DFT results

ordered Sn0.25Si0.75O2 in Imm2, #44 was studied in DFT-HSE06, where its computed bandgap energy equals 5.32 eV.
Within DFT-r2SCAN, PtSi4TiZr2 in Pm, #6 (-1% biaxial strain parallel to (001)) is found to have a computed bandgap energy of 0.00 eV.
Within PW91, chalcopyrite magnesium silicon phosphide in I-42d, #122 is found to have a computed bandgap energy of 1.40 eV. In experiments on MgSiP2 (I-42d), the band gap is 2.34 eV (chalcopyrite, UV-vis-NIR transmittance).
Within DFT-PBE, ordered Sc0.6In0.4N in I4/mmm, #139 is found to have a computed bandgap energy of 0.50 eV.
Bi2OSe2 in P4/nmm, #129 was studied in PBEsol+D3, where its computed bandgap energy equals 0.70 eV.
ordered Al0.75In0.25P in Amm2, #38 (under uniaxial strain of +1.5% in the [100] direction) was studied in HSE06@PBE, where its computed bandgap energy equals 2.23 eV.
Within rSCAN, ZrS2 (zirconium disulfide) in P42/nmc, #137 is found to have a computed bandgap energy of 1.11 eV. As measured, ZrS2 (1T, P-3m1) has a band gap of 1.7 eV.
HfO2 in Pca21 was studied in DFT-PBEsol, where its computed bandgap energy equals 4.41 eV. Experiment gives HfO2 (phase not stated) a band gap of 5.8 eV.
Cs2SiP2 in Ibam (-1.5% uniaxial strain along [010], other dimensions held) was studied in HSE06@PBE, where its computed bandgap energy equals 2.07 eV.
N5Ti3V2 in R-3m, #166 (at a pressure of 10 GPa) was studied in DFT-PBEsol, where its computed bandgap energy equals 0.00 eV.
Within DFT-PBE, Co4Fe9Mn3 in Pmmm, #47 (under uniaxial strain of -1.5% in the [001] direction) is found to have a computed bandgap energy of 0.00 eV.
Within DFT-PBEsol, Ni2MnIn in Fm-3m is found to have a computed bandgap energy of 0.00 eV.
HgS2Sn4Te3 in I4mm, #107 (at a pressure of 1 GPa) was studied in DFT-HSE06, where its computed bandgap energy equals 0.00 eV.
Al8Mn4Ta in I4/mmm, #139 was studied in DFT (LDA), where its computed bandgap energy equals 0.00 eV.
P2O3 (phosphorus trioxide) in Pccn, #56 was studied in PBE+D3(BJ), where its computed bandgap energy equals 2.04 eV.
ordered Mg0.5Hg0.5Se in P3m1, #156 was studied in GW (G0W0@PBE), where its computed bandgap energy equals 0.82 eV.